DFT results

Ga2AlAs3 (P3m1), (11-20) slab, d_slab = 8.1 Å by HSE06@PBE → VBM depth below vacuum 5.49 eV
ordered Ga0.5Al0.5P0.5Sb0.5, (11-20) film, thickness: approx. 8 Å, indexing: ordered cell by PBE+D3(BJ) → VBM depth below vacuum 5.06 eV
rutile SnO2 (P42/mnm), (001) surface, 6.4 Å film by SCAN → VBM depth below vacuum 7.32 eV [measured: SnO2 (rutile, P42/mnm): ionisation energy 8.5 eV]
3R-MoSe2 (R3m), sheet, thickness 1 layer by LDA → VBM depth below vacuum 5.56 eV
CdI2-type HfS2, sheet, 3L by PBE+D3(BJ) → VBM depth below vacuum 6.30 eV
HgTiN2 (P3m1), (11-20) slab, d_slab = 3.4 Å by HSE06 → VBM depth below vacuum 5.08 eV
black As, sheet, 3L by r2SCAN+D4 → VBM depth below vacuum 4.53 eV
BN (F-43m), (110) slab, d_slab = 6.4 Å by PW91 → VBM depth below vacuum 6.59 eV